DFT results

rhombohedral ordered Cd0.5Zn0.5S0.75Se0.25(11-20) surface [R3m], 4.0 Å slab by HSE06 hybrid DFT -> calculated E_g 3.3 eV
tetragonal InPO4 (indium phosphate) [I-4] by MACE-MPA-0 (machine-learned potential) -> volume 19 Å3/atom; vs lab value: InPO4 (Cmcm): volume 11.75 Å³/atom (diffraction)
hexagonal KInO2 [P63/mmc] by r2SCAN meta-GGA -> CBM effective mass 0.33 m_e
monoclinic Ti5Zn2Ga5 [C2/m] by DFT (PBEsol) -> electronic DOS in a window of about ±0.4 eV centered on the Fermi energy 0.612 states/eV per atom, Hill-averaged shear modulus G_H 75.92 GPa, VRH Young's modulus 188.8 GPa, Poisson's ratio ν_H in the Hill approximation 0.244
hexagonal ScHfN2 [P63/mmc], O_N defect, 1 of 16 replaced by AM05 -> electronic DOS in a window of about ±0.4 eV centered on the Fermi energy 0.289 states/eV per atom
CaNiPN, (100)-cut slab, slab thickness of about 7 Å, indexed in the ordered cell, Ca atoms nearest the surface replaced with Ba by DFT (PBEsol) -> electronic DOS in a window of about ±0.2 eV centered on the Fermi energy 0.396 states/eV per atom
orthorhombic Ag2HgSiS4 [Pmn21], Zn_Hg defect, 1 of 4 replaced by r2SCAN meta-GGA -> a 7.556 Å, b lattice parameter 7.059 Å, unit cell dimension c 6.581 Å, average of the 4 shortest interatomic distances from the doping site 2.366 Å, change in average atomic volume -1.976 %
tetragonal SrCa2Ga2 [P4/mbm] by DFT (PBEsol) -> a 8.172 Å, unit cell dimension c 4.350 Å, crystal density 3.513 g/cm3, avg. NN distance r_NN 2.980 Å, minimum nearest-neighbour distance 2.596 Å
tetragonal V14MoIr [P4/mmm], v_V^{0} defect (site 3 of 5), 32 atoms per supercell by HISS -> electronic DOS in a window of about ±0.4 eV centered on the Fermi energy 0.852 states/eV per atom
monoclinic TaPt2Se2S3Te [Cm] by rev-vdW-DF2 -> electronic DOS in a window of about ±0.4 eV centered on the Fermi energy 0.325 states/eV per atom, alloy formation enthalpy from the Cm parent compounds TaPt2Se5Te and TaPt2S5Te -28.69 meV per atom
monoclinic Zr2TiVTe8 [C2/m] by DFT-LDA -> electronic DOS in a window of about ±0.4 eV centered on the Fermi energy 0.534 states/eV per atom, spin polarization P close to the Fermi level 35.58 %, maximum site-projected spin moment 1.358 μB
GeSbSe [C2/m], sheet, 1 layer by DFT-LDA -> CBM depth below vacuum 4.5 eV
Ba2Mg2Ga [C2/c], (001) surface, 11.2 Å film by HISS (remark: doubtful: it includes the strain energy of another functional's geometry) -> γ_surf 0.5 J m-2
rhombohedral PbSnPo2(10-10) surface [R-3m], 8.0 Å slab by DFT (PBEsol) -> γ_surf 0.4 J m-2
rhombohedral FeTlO3 [R-3] by DFT (PBEsol) (remark: not the ground state) -> electronic DOS in a window of about ±0.4 eV centered on the Fermi energy 0.464 states/eV per atom, spin polarization P close to the Fermi level -33.80 %, maximum site-projected spin moment 1.841 μB
rhombohedral PtAu2Sn3 [R-3c], Ge_Sn defect, 1 of 12 replaced by DFT-LDA -> electronic DOS in a window of about ±0.4 eV centered on the Fermi energy 0.382 states/eV per atom
monoclinic Ba2V3O9 [P21], Se_O defect (site 9 of 9), 1 of 18 replaced by DFT (PBEsol) (remark: doubtful) -> calculated max. energy gap near E_F 0.854 eV
tetragonal U2Co2In [P4/mbm], Zn_In defect, 25% Zn substitution by r2SCAN meta-GGA -> a 7.329 Å, unit cell dimension c 3.244 Å, average of the 14 shortest interatomic distances from the doping site 3.054 Å, change in average atomic volume -1.747 %
tetragonal Zr4AgZn(1 1 0) surface [P4/mmm], 4.6 Å slab by MACE-MPA-0 (machine-learned potential) -> γ_surf 1.4 J m-2
monoclinic ZrSnS2Se2 [C2/m], Cl_Se defect (next to 1 Sn and 2 Zr), 1 of 8 replaced by SOGGA -> calculated energy gap between occupied and unoccupied states 0.000 eV
orthorhombic Pd5AuInSb [Amm2] by DFT-LDA -> electronic DOS in a window of about ±0.4 eV centered on the Fermi energy 0.430 states/eV per atom
orthorhombic CuGe2As3(0 1 0) surface [Imm2], 5.9 Å slab by r2SCAN-L -> E_vac − E_F 4.9 eV
trigonal SrSiBi2O8 [P-3] by r2SCAN meta-GGA (remark: doubtful: the cell is unstable against strain in DFT) -> Hill-averaged shear modulus G_H 15.00 GPa, VRH Young's modulus 41.05 GPa, C11 88.46 GPa, C12 46.46 GPa, C13 32.95 GPa, C33 71.08 GPa
orthorhombic BaMg2O3(1 0 0) surface [Immm], 5.3 Å slab by r2SCAN+D3(BJ) -> CBM depth below vacuum 1.7 eV